DFT results

We ran r²SCAN+rVV10 on AuSn3Se4 (I4/mmm) and found that its volume is 24.5 Å³/atom.
When BaCaCoF6 (P-31c) is calculated with r²SCAN+U, the volume is 17.1 Å³/atom.
We ran DFT (r2SCAN) on YPt2ZnGa (I-4m2) and found that its volume is 18.3 Å³/atom.
In experiments on Ti2Ga (P63/mmc), the volume is 16.15 Å³/atom (diffraction). We ran DFT (r2SCAN) on Ti2Ga (Cmcm) and found that its volume is 16.3 Å³/atom.
We ran DFT (r2SCAN) on CaMg2AsN (P4/mmm) and found that its volume is 17.1 Å³/atom.
When Tl3Tm3NpS8 (R-3m) is calculated with r²SCAN+rVV10, the volume is 26.7 Å³/atom.
When Sr2Mg6Ag3 (P-62m) is calculated with DFT (r2SCAN), the volume is 26.2 Å³/atom.
We ran DFT (r2SCAN) on ZrPt5Al (P4/mmm) and found that its volume is 16.2 Å³/atom.
Experimentally, Cs2TlBr5 (Pnma) has a volume of 37.94 Å³/atom (diffraction). We ran r²SCAN+rVV10 on Cs2TlBr5 (Pnma) and found that its volume is 37.4 Å³/atom.
We ran DFT (r2SCAN) on Nb2GaSb3 (P-4m2) and found that its volume is 20.4 Å³/atom.
We ran DFT (r2SCAN) on Ca2Cu3Ga2 (C2/m) and found that its volume is 18.9 Å³/atom.
When Fr2NaGaCl6 (Fm-3m) is calculated with r²SCAN+rVV10, the volume is 27.6 Å³/atom.
We ran r²SCAN+U+rVV10 on TlHg2MnCl8 (P-1) and found that its volume is 25.4 Å³/atom.
When K3PaTe4 (Cmmm) is calculated with r²SCAN+rVV10, the volume is 38.3 Å³/atom.
When Mg16IrAl12 (R3m) is calculated with DFT (r2SCAN), the volume is 19.2 Å³/atom.
We ran DFT (r2SCAN) on Sc4Ir3Pt (R-3m) and found that its volume is 16.9 Å³/atom.